Computed values

| Formula | Symmetry | System | observed | Theory | Remark | Result |
|---|---|---|---|---|---|---|
| W3Ge4 | I4/mmm | - | - | DFT (PBEsol) | - | mean atomic volume 15.0 Å³/atom |
| MgSeO₄ | I-4, #82 | -1.5% biaxial strain parallel to (001) | - | r2SCAN meta-GGA | - | ΔE vs. the undeformed cell 0.389 meV/atom; ⟨σ_∥⟩ (tension positive) -0.222 GPa |
| CsRb₃I₈ | Cm, #8 | - | - | DFT (PBEsol) | - | arithmetic mean of the Voigt and Reuss shear moduli 2.94 GPa; Hill-averaged Young's modulus 7.92 GPa; Poisson's ratio ν_H in the Hill approximation 0.345; polycrystalline longitudinal sound velocity 1.798 km/s; shear sound speed (polycrystalline) 0.874 km/s |
| MoPt₂Ni | P4/mmm, #123 | - | - | PBEsol+SOC | - | electronic density of states near the Fermi level (within about 0.2 eV) 1.339 states/eV per atom; max. atomic spin moment m_s 0.846 μ_B; max. abs. orbital moment on a single atom 0.028 μ_B |
| Cu₂Au | Immm, #71 | - | - | DFT (PBEsol) | - | λ 0.141; electron mean free path λ (300 K) 34.29 nm |
| Cu₃PSe₄ | P-43m, #215 | - | Cu3PSe4 (Pmn21): volume = 20.45 Å³/atom (diffraction) | SevenNet-l3i5 (machine-learned potential) | - | mean atomic volume 21.0 Å³/atom |
| LaAuMgSb₂ | P3m1, #156 | - | - | r2SCAN meta-GGA | - | wavenumber of the lowest-lying optical phonon at the Brillouin zone centre (negative if imaginary) 52.86 cm-1 |
| Be₂Hg₂STe₃ | Pmm2, #25 | - | - | GLLB-SC | - | electron effective mass m* 0.10 m_e |
| SrMg₂O₃ | Immm, #71 | - | - | evGW0@PBEsol | - | calculated direct band gap 5.523 eV |
| Ta₂PtAl₃ | R-3m, #166 | - | - | EAM (force field) | doubtful: it relaxed to a cell whose proportions differ from the given one's by over 8%; without LO-TO splitting | maximum zone-center phonon frequency (no LO-TO splitting) 432 cm-1 |
| K₂MgZn₂Se₄ | C2/m, #12 | - | - | r2SCAN+D4 | - | orientationally averaged effective hole mass (harmonic average) 1.026 m_e |
| Sc₄TiNbIn₆ | I4/mmm, #139 | - | - | HSE06 hybrid DFT | - | calculated band gap E_g 0.00 eV |
| Y₃HfCu₂ | P4/mmm, #123 | - | - | optPBE-vdW | - | E_form -0.13 eV atom⁻¹ |
| rock-salt BaO | Fm-3m, #225 | +1.6% uniaxial deformation along [001] | unstrained BaO (NaCl type, Fm-3m): smallest direct gap = 3.98 eV (single crystal, 2 K, direct gap at X point) | DSH | - | calculated direct band gap 4.586 eV |
| BaAuGa₃ | I4mm, #107 | - | - | MS0 | - | electronic density of states near the Fermi level (within about 0.2 eV) 0.411 states/eV per atom |
| H₂InI₃Br₂ | P1, #1 | - | - | rVV10 | - | mean atomic volume 32.5 Å³/atom |
| modified-fluorite RuO₂ | - | - | RuO2 (P42/mnm): volume = 10.45 Å³/atom (diffraction) | vdW-DF | - | mean atomic volume 10.0 Å³/atom |
| Ba2Zn2AsSbF2 | P4mm | - | - | HSE06 hybrid DFT | - | mean atomic volume 23.0 Å³/atom |
| rhombohedral Sb | - | -3% biaxial strain parallel to (10-10) | unstrained Sb (hexagonal, R-3m): density = 6.684 g/cm³ (298 K); unstrained Sb (trigonal, R-3m): a = 4.307, c = 11.273 Å | r2SCAN meta-GGA | - | cell length c 11.27 Å; mass density 6.637 g/cm3; avg. NN distance r_NN 2.885 Å; distance from antimony to the closest atom in its first coordination shell 2.885 Å; distance from Sb to its farthest first-shell neighbor 3.398 Å; relative change in the (10-10) interplanar spacing 2.524 % |
| zircon-type ScVO4 | I41/amd | at 8 GPa | - | vdW-DF2 | - | wavenumber of the lowest-lying optical phonon at the Brillouin zone centre (negative if imaginary) 61.41 cm-1 |
| Sr₂Hf₃O₈ | C2/m, #12 | pressurized to 3 GPa | - | DFT (PBEsol) | without LO-TO splitting | maximum zone-center phonon frequency (no LO-TO splitting) 664 cm-1 |
| BaCaAs₂ | P-6m2, #187 | - | - | r2SCAN meta-GGA | - | mean atomic volume 31.6 Å³/atom |
| NaH₂SI | Pmma, #51 | - | - | PET-OMat-S (machine-learned potential) | - | E_form -0.65 eV atom⁻¹ |
| Hf₃TiZn₄ | Im-3m, #229 | - | - | HSE06 hybrid DFT | - | mean atomic volume 17.4 Å³/atom |
| TiVB₄ | P6/mmm, #191 | m/n superlattice, m = 2, n = 2 | - | r2SCAN meta-GGA | - | ρ_ab (phonon-limited, 300 K) 10.42 uOhm cm; c-axis electron-phonon resistivity at 300 K 14.28 uOhm cm; λ 0.281; electron mean free path λ (300 K) 11.40 nm |
| Ga₂AlN₃ | Imm2, #44 | -1% biaxial strain parallel to (001) | - | r2SCAN meta-GGA | - | lattice parameter a 3.122 Å; b-axis length 9.368 Å; cell length c 4.503 Å; mass density 5.257 g/cm3; avg. NN distance r_NN 1.901 Å; distance from aluminum to the closest atom in its first coordination shell 1.877 Å |
| kagome FeGe | - | -3% biaxial strain parallel to (10-10) | - | DFT (PBEsol) | - | wavenumber of the lowest-lying optical phonon at the Brillouin zone centre (negative if imaginary) 123.7 cm-1 |
| MgY2B6 | P6/mmm | - | - | PET-MAD-S 1.6 (machine-learned potential) | without LO-TO splitting | maximum zone-center phonon frequency (no LO-TO splitting) 618 cm-1 |
| AgTlSe₂ | R-3m, #166 | - | AgTlSe2 (P-31m): volume = 28.01 Å³/atom (diffraction) | HSE06 hybrid DFT | - | mean atomic volume 23.3 Å³/atom |
| B₄PAs₂Sb | Pmm2, #25 | - | - | GFN1-xTB (tight binding) | - | wavenumber of the lowest-lying optical phonon at the Brillouin zone centre (negative if imaginary) 117.0 cm-1 |
| GaAl3N4 | P-43m | -0.75% biaxial strain in the (001) plane | GaAl3N4 (alloy, P63mc): band gap = 5.2 eV (film, doped, 295 K, photoluminescence) | RS-DDH | - | calculated band gap E_g 5.00 eV |
| δ′-Ti2N | I41/amd | - | volume = 12.58 Å³/atom (diffraction) | DFT-LDA | - | mean atomic volume 12.0 Å³/atom |